Calculated properties

* B2NAs [P-6m2], on the lattice of B2NP: MS2 average DOS within approximately ±0.2 eV of the Fermi level 0.002 states/eV per atom
* AuAgSe [Cmme, #67]: DFT-PBE theoretical density 7.106 g cm⁻³, average nearest-neighbor distance ⟨dNN⟩ 2.446 Å, cell length a 7.537 Å, lattice constant b 8.733 Å, cell length c 5.450 Å, mean distance between the silver site and the 4 closest atoms 3.131 Å
* PbCu2P2Cl2 [Fmm2, #42]: WC average DOS within approximately ±0.2 eV of the Fermi level 0.328 states/eV per atom
* Cu5Ni3 [P2/m, #10]: DFT-PBE volume 11 Å3/atom
* TlNa [I4_1/amd, #141]: DFT-PBE theoretical density 6.761 g cm⁻³, average nearest-neighbor distance ⟨dNN⟩ 3.312 Å
* TaVSn2S6TeSe [P3m1]: rVV10 cell length a 3.627 Å, cell length c 24.38 Å, theoretical density 5.189 g cm⁻³, average nearest-neighbor distance ⟨dNN⟩ 2.569 Å, shortest S–X distance (X in the first shell) 2.375 Å, maximum distance from S to its first-shell neighbors 2.596 Å
* W2SSe3 [P-3m1]: GFN1-xTB (tight binding) arithmetic mean of the Voigt and Reuss shear moduli 39.31 GPa, isotropic Young's modulus in the Voigt–Reuss–Hill (VRH) scheme 95.83 GPa, elastic constant C11 187.9 GPa, elastic constant C12 25.98 GPa, elastic constant C13 11.59 GPa
* rutile MgF2 [P4_2/mnm, #136], +0.5% (001) biaxial strain: DFT (LDA) volume 11 Å3/atom; vs experimental value: unstrained MgF2 (P42/mnm): volume = 10.87 Å³/atom (diffraction)
* ordered InSe0.5S0.5 [R3m, #160]: PBE+D3(BJ) computed electronic band gap 0.6 eV
* ZnCdSSe [P3m1, #156], +2.4% [0001] uniaxial strain: DFT-PBEsol cell length a 3.980 Å, cell length c 6.877 Å, theoretical density 5.085 g cm⁻³, average nearest-neighbor distance ⟨dNN⟩ 2.449 Å, shortest S–X distance (X in the first shell) 2.405 Å, maximum distance from S to its first-shell neighbors 2.526 Å
* ordered MoSe0.5Te1.5 [P3m1, #156], -1.5% (0001) biaxial strain: HSE06@PBE computed min. direct gap 1.460 eV
* FeWP8 [P-31c, #163]: DFT-PBE formation energy from the elements -0.3 eV/atom
* Sn2AuCu3Ag2 [Pm, #6]: revPBE average DOS within approximately ±0.2 eV of the Fermi level 0.265 states/eV per atom
* Ba3SnHf2O9 [P4/mmm]: DFT-PBEsol directionally averaged hole effective mass (harmonic mean) 1.291 m_0, arithmetic mean of the Voigt and Reuss shear moduli 102.5 GPa, isotropic Young's modulus in the Voigt–Reuss–Hill (VRH) scheme 254.4 GPa, elastic constant C11 321.5 GPa, elastic constant C12 82.74 GPa
* GaYO3 [R-3c, #167], same cell size and shape as YAlO3: hybrid DFT (HSE06) computed electronic band gap 6.7 eV
* MoSnSe4 [P3m1, #156], under an applied pressure of 4 GPa: DFT (LDA) (remark: doubtful) average DOS within approximately ±0.2 eV of the Fermi level 0.272 states/eV per atom
* Hf2ZrBa3O9 [P4/mmm, #123]: MACE-MPA-0 (machine-learned potential) (remark: without LO-TO splitting) highest-frequency Γ mode without LO–TO splitting 736 cm^-1
* MoZrPBr [Pmm2, #25], same cell size and shape as ZrMoPI: DFT (LDA) average DOS within approximately ±0.2 eV of the Fermi level 0.378 states/eV per atom, mean carrier speed at the Fermi energy 3.987 10⁵ m/s
* TaMoN2 [P4/mmm, #123]: PET-OMAD-S (machine-learned potential) arithmetic mean of the Voigt and Reuss shear moduli 93.83 GPa, isotropic Young's modulus in the Voigt–Reuss–Hill (VRH) scheme 257.1 GPa, elastic constant C11 453.6 GPa, elastic constant C12 361.9 GPa, elastic constant C13 175.8 GPa, elastic constant C33 640.3 GPa
* Al4ZnMgO8 [F-43m, #216], -2% [001] uniaxial strain: MACE-MPA-0 (machine-learned potential) strain-induced change in total energy 2.055 meV per atom, σ_uniaxial (tensile > 0) -3.305 GPa
* moissanite-6H (SiC), initially P63mc, polymorph 2: DFT (LDA) volume 10 Å3/atom; vs experimental value: volume = 10.36 Å³/atom (6-layer polytype, diffraction)
* AlZnScO4 [R3m, #160], -1% (0001) biaxial strain: rigid-ion Morse (force field) volume 11 Å3/atom
* Au2Ge [P6_3/mmc, #194], same cell size and shape as Au2In: optB88-vdW average DOS within approximately ±0.2 eV of the Fermi level 0.302 states/eV per atom
* GeY2Te4 [I-4m2, #119], same cell size and shape as GeSb2Te4: DFT (r2SCAN) computed electronic band gap 0.7 eV
* Cu7Ni [Cmmm, #65], under an applied pressure of 4 GPa: DFT (LDA) average DOS within approximately ±0.2 eV of the Fermi level 0.369 states/eV per atom
* M'-TaLuO4 [P2/c, #13], +3% (001) biaxial strain: LAK directionally averaged hole effective mass (harmonic mean) 2.241 m_0, strain-induced change in total energy 10.43 meV per atom, direction-averaged in-plane stress σip (positive for tension) 5.474 GPa
* Cd4S2SeTe [Pmm2, #25], under an applied pressure of 4.5 GPa: DFT (LDA) average DOS within approximately ±0.2 eV of the Fermi level 0.182 states/eV per atom
* Sn4S5SeTe2 [Cm, #8], +1.5% (010) biaxial strain: DFT-PBEsol computed electronic band gap 0.0 eV
* PtPdGeSi [Pmn21]: r²SCAN+rVV10 DOS at the Fermi level 0.268 states/eV per atom
* ordered WS1.5Te0.5 [Pmc2_1, #26], -2.4% [100] uniaxial strain: PBE+D3(BJ) directionally averaged hole effective mass (harmonic mean) 0.932 m_0, strain-induced change in total energy 7.854 meV per atom, σ_uniaxial (tensile > 0) -5.521 GPa
* NbTa6C7 [R-3m, #166], +2% (0001) biaxial strain: DFT-PBE average DOS within approximately ±0.4 eV of the Fermi level 0.320 states/eV per atom
* VZrSr2O6 [P4/mmm, #123]: DFT-PBEsol net magnetization 0.1 μ_B/atom